Calculated properties

Fe3 Ge1 in No. 221 (+3% (001) biaxial strain, out-of-plane dimension fixed) was studied in LDA, where its average DOS within approximately ±0.2 eV of the Fermi level equals 1.017 states/eV per atom, its Fermi-surface average of v_F equals 2.201 10⁵ m/s, its spin polarization near the Fermi level equals -53.81 % and its largest on-site spin moment equals 2.266 μB. As measured, unstrained Fe3 Ge1 (Pm-3m) has an ordered moment of 2.2 μB (for Fe, magnetization and Mossbauer spectroscopy).
Within PBEsol, I1 O4 Sb2 Yb1 in No. 123 is found to have a mean atomic volume of 16.1 Å³/atom.
C2 Ge5 Si6 Sn1 in No. 160 was studied in r²SCAN, where its mean atomic volume equals 18.9 Å³/atom.
Within PET-MAD-S 1.6 (machine-learned potential), Mo3 Ta1 W2 in No. 139 (remark: without LO-TO splitting) is found to have an ω_max(Γ) of 229 cm⁻¹.
Within HSE06+D3, Al1 Ga7 S8 in No. 156 (+2% (0001) biaxial strain, out-of-plane dimension fixed) is found to have a nearest-neighbor distance averaged over all atoms of 2.346 Å, a smallest first-neighbour distance of aluminum of 2.329 Å and a longest Al–neighbour distance in the first coordination sphere of 2.506 Å.
Within r2SCAN+rVV10, WZr2Se3Te3 in Cm (at 4 GPa) is found to have a compression modulus of 60 GPa.
Pb1 Se3 Sn2 in No. 71 was studied in PBEsol+SOC, where its calculated minimum direct band gap equals 0.240 eV.
Within HSEsol, Al1 Mg6 Sn1 in No. 123 (in the Mg₆GaAl lattice) is found to have a calculated band-gap energy of 0.00 eV.